- NaCd2GaSe4 (Pmn21): r2SCAN computed band-gap energy 1.68 eV
- Ca2Pd3 (No. 71): WC computed band-gap energy 0.00 eV
- CdZn6S7 (R3m), +1.8% shear strain between [11-20] and [0001]: r2SCAN lowest zone-center optical phonon frequency (negative if imaginary) 31.12 cm-1
- CdHg3ZnSe5 (No. 44): Stillinger-Weber (force field) Hill shear modulus 22.18 GPa, Young's modulus E in the Hill approximation 58.58 GPa, ν_VRH 0.321, polycrystalline P-wave velocity 3.404 km/s, transverse acoustic velocity v_T in polycrystalline form 1.749 km/s, θ_D from the mean sound velocity 194.6 K
- Ba2VO4 (No. 139): HSE06 (remark: without LO-TO splitting) highest-frequency Γ mode without LO–TO splitting 587 cm-1
- Nb4Au (No. 87): PET-OMAD-S (machine-learned potential) (remark: without LO-TO splitting) highest-frequency Γ mode without LO–TO splitting 203 cm-1
- Fe5Rh (No. 12): HSE06 heat of formation -0.21 eV per atom
- Mg3ZnCl8 (C2): PBEsol (remark: doubtful) mean atomic volume 29.2 Å³ per atom
- 2H-tin disulfide, under biaxial strain of -1.5% in the (0001) plane: r2SCAN+D3(BJ) (remark: without LO-TO splitting) highest-frequency Γ mode without LO–TO splitting 358 cm-1 [measured: unstrained SnS2 (P-3m1): highest zone-centre phonon = 339 cm⁻¹ (single crystal, room-temperature far-infrared reflectivity)]
- Ba2CuS3 (No. 71): PBEsol mean atomic volume 25.7 Å³ per atom
- CaMn2P2 (No. 11): PET-OMat-S (machine-learned potential) lowest zone-center optical phonon frequency (negative if imaginary) 116.3 cm-1
- Cd3PbSe4 (No. 160): SevenNet-0 (machine-learned potential) single-crystal elastic constant C44 5.72 GPa, ν_VRH 0.394, polycrystalline P-wave velocity 3.002 km/s, transverse acoustic velocity v_T in polycrystalline form 1.257 km/s, θ_D from the mean sound velocity 133.2 K
- Rb3TeF (Pm-3m), +3% biaxial strain in the (001) plane: HSE06 computed band-gap energy 2.69 eV
- Cs2VOF5 (No. 107): r2SCAN heat of formation -3.08 eV per atom
- Nb3W2Mo (No. 10), +1.5% uniaxial deformation along [001]: TM computed band-gap energy 0.00 eV
- Ta2S5 (No. 65): HISS computed band-gap energy 0.00 eV
- Hf2ZrSnSe8 (P3m1): r2SCAN+D3(BJ)-ATM (remark: without LO-TO splitting) highest-frequency Γ mode without LO–TO splitting 266 cm-1
- niobium carbide (NbC) (No. 63), constrained to the NbB lattice: HSEsol near-Fermi-level density of states (DOS, window half-width ≈ 0.2 eV) 0.432 states/eV per atom, average Fermi velocity 6.953 10⁵ m/s
- HgZn3Te4 (No. 25): Stillinger-Weber (force field) bulk modulus 50 GPa
- Hg5S3Se2 (R3m): PBEsol (remark: doubtful; metallic, and in good metals electrons carry most of the heat; the lattice part leaves out scattering by electrons, so may be too high) lattice contribution to the c-axis thermal conductivity at 300 K 0.625 W/m·K
- Na3Sr3AsSb2 (No. 189), pressure: 6 GPa: HSE06 computed band-gap energy 1.66 eV
- KFeO3 (No. 146): MACE-MPA-0+D3(BJ) (machine-learned potential) Hill shear modulus 26.04 GPa, Young's modulus E in the Hill approximation 66.79 GPa, ν_VRH 0.282, polycrystalline P-wave velocity 5.080 km/s, transverse acoustic velocity v_T in polycrystalline form 2.798 km/s, θ_D from the mean sound velocity 382.8 K
- In4Al3As2Sb5 (No. 160): CAM-B3LYP computed minimum direct band gap 2.372 eV
- NbW2C2N (Amm2): HISS mean atomic volume 10.3 Å³ per atom
- LaPdIrGe2 (No. 119): SevenNet-0 (machine-learned potential) Hill shear modulus 25.74 GPa, Young's modulus E in the Hill approximation 71.66 GPa, single-crystal elastic constant C11 151.9 GPa, single-crystal elastic constant C12 74.61 GPa, single-crystal elastic constant C13 97.64 GPa, single-crystal elastic constant C33 159.1 GPa
- PbSc2GeO6 (No. 146): MACE-MPA-0 (machine-learned potential) single-crystal elastic constant C44 47.92 GPa, ν_VRH 0.325, polycrystalline P-wave velocity 5.872 km/s, transverse acoustic velocity v_T in polycrystalline form 2.989 km/s, θ_D from the mean sound velocity 427.4 K
- HfTe (No. 187), pressure: 8 GPa: r2SCAN volume strain ε_V -6.447 %
- CoGe2 (I4/mcm): r2SCAN near-Fermi-level density of states (DOS, window half-width ≈ 0.2 eV) 0.395 states/eV per atom, polarization-averaged intraband plasma energy 4.931 eV, basal-plane Drude plasma energy ħω_p 5.287 eV, intraband plasma frequency ω_p (E ∥ c) 4.127 eV, direction-averaged resistivity scaling figure of merit (ρ_0λ) 12.45 10⁻¹⁶ Ω m², in-plane ρ_0 × λ (⊥ c) 11.05 10⁻¹⁶ Ω m²
- Rb2AuCl (No. 63): PET-OMAD-S (machine-learned potential) Hill shear modulus 7.24 GPa, Young's modulus E in the Hill approximation 18.60 GPa, ν_VRH 0.285, polycrystalline P-wave velocity 2.260 km/s, transverse acoustic velocity v_T in polycrystalline form 1.239 km/s, θ_D from the mean sound velocity 125.1 K
- Ba2ZrTiN4 (No. 82): optB88-vdW Hill shear modulus 28.00 GPa, Young's modulus E in the Hill approximation 76.08 GPa, single-crystal elastic constant C11 183.5 GPa, single-crystal elastic constant C12 62.80 GPa, single-crystal elastic constant C13 73.26 GPa
- ScInS2 (R3m): PET-OMAD-S (machine-learned potential) bulk modulus 50 GPa
- MnRu2Bi (No. 225): SevenNet-0 (machine-learned potential) heat of formation 0.19 eV per atom